Compound & Symmetry & System & Method & Remark & Magnetic moment per atom [Bohr magnetons per atom] & experiment \\
\hline
TaTiCo4Al4 & Cmmm & - & DFT-PBEsol & - & 0.5 & - \\
orthorhombic CoNiCu & Imm2, orthorhombic & - & DFT (LDA) & - & 0.7 & - \\
hexagonal dicobalt silicide (Co$_{2}$Si) & P-62m, hexagonal & - & DFT-PBEsol & - & 0.5 & - \\
orthorhombic CoCuPt$_{8}$ & Cmmm, orthorhombic & - & hybrid DFT (HSE06) & - & 0.6 & - \\
TiVSn2O8 & Immm & - & r2SCAN+rVV10 & - & 0.1 & - \\
cubic TiAgSn & F-43m, cubic & at the lattice parameters of ScAgSn & DFT-PBEsol & - & 0.2 & - \\
orthorhombic SrCaMn$_{4}$P$_{4}$ & Cmmm, orthorhombic & - & hybrid DFT (HSE06) & - & 1.9 & - \\
FeF4 & Cmmm & +1.5% uniaxial strain along [100], other dimensions held & hybrid DFT (HSE06) & not the ground state & 0.0 & - \\
tetragonal Hf$_{4}$PtCo & P4/mmm, tetragonal & - & DFT-PBEsol & - & 0.1 & - \\
tetragonal NaGaVO$_{4}$ & I-4, tetragonal & - & PBEsol+SOC & - & 0.1 & - \\
cubic WCu$_{3}$ & Pm-3m, cubic & at the lattice parameters of WRu$_{3}$ & DFT (r2SCAN) & - & 0.5 & - \\
tetragonal chromium(II) oxide (CrO) & P4$_{2}$/mmc, tetragonal & - & rev-vdW-DF2 & not the ground state & 1.6 & - \\
cubic TiFeNiAl & F-43m, cubic & +1.5% (001) biaxial strain & LAK & - & 0.2 & - \\
orthorhombic Ti$_{3}$RuPt$_{2}$Fe$_{3}$Al$_{3}$ & Imm2, orthorhombic & - & DFT (r2SCAN) & doubtful & 0.1 & - \\
AlB2-type manganese diboride & - & -0.75% uniaxial strain parallel to [1-100] & DFT (LDA) & - & 0.0 & unstrained MnB2 (P6/mmm): saturation moment per atom = 0.19 μB (per Mn atom, corrected for Mn3B4 impurity) \\
cubic SmRh$_{3}$C & Pm-3m, cubic & - & DFT (r2SCAN) & doubtful: the cell isn't fully relaxed & 1.0 & - \\
trigonal HfTi$_{2}$Cu$_{3}$ & P-3m1, trigonal & at the lattice parameters of HfTi$_{2}$Zn$_{3}$ & DFT (r2SCAN) & - & 0.5 & - \\
cubic manganese disilicide (MnSi$_{2}$) & Fm-3m, cubic & - & SCAN & - & 0.7 & - \\
AuO2F6 & P-1 & at 4 GPa & rVV10 & - & 0.1 & - \\
Ti2MnFePt4 & Cmmm & - & DFT (LDA) & - & 0.7 & - \\
monoclinic Mn$_{5}$W & C2/m, monoclinic & - & AM05 & - & 0.8 & - \\
tetragonal FeRh$_{3}$Al$_{2}$ & P4/mmm, tetragonal & ε = +3% along [100], all other strain components zero & DFT (r2SCAN) & - & 0.7 & - \\
trigonal TiV$_{2}$S$_{4}$Se$_{2}$ & P-3m1, trigonal & at the lattice parameters of TiSn$_{2}$S$_{4}$Se$_{2}$ & DFT (LDA) & - & 0.2 & - \\
rhombohedral BiFeO3 & R3c & - & AM05 & - & 0.0 & BiFeO3 (perovskite): saturation moment per atom = 0.01 μB (in a saturating field, 5 K, weak ferromagnetism of canted antiferromagnet, epitaxial film, SQUID magnetometry) \\
tetragonal YTiInAl & P4mm, tetragonal & - & DFT (LDA) & not the ground state & 0.1 & - \\
cubic FeIrRhGe & F-43m, cubic & - & HISS & doubtful: the cells may be in different spin or electronic states, so their differences needn't come from the stated change & 0.9 & - \\
BaMn2Bi2 & I4/mmm & at 2 GPa & hybrid DFT (HSE06) & - & 0.0 & - \\
cubic TiCo$_{3}$B & Pm-3m, cubic & at the lattice parameters of ZrCo$_{3}$B & BEEF-vdW & - & 0.0 & - \\
C15 YbCo$_{2}$ & - & - & DFT (LDA) & 4f moments left out & 0.4 & - \\
L10 NiFe & - & - & DFT (LDA) & - & 1.5 & Fe0.5Ni0.5 (alloy, Fm-3m): saturation moment per atom = 1.69 μB (experimental value quoted from Swartzendruber et al.) \\
RhCo2Sn & P4/mmm & - & HSEsol & - & 0.9 & - \\
tetragonal Ru$_{2}$CoPtNi$_{2}$Al$_{6}$ & I4mm, tetragonal & - & DFT (r2SCAN) & - & 0.1 & - \\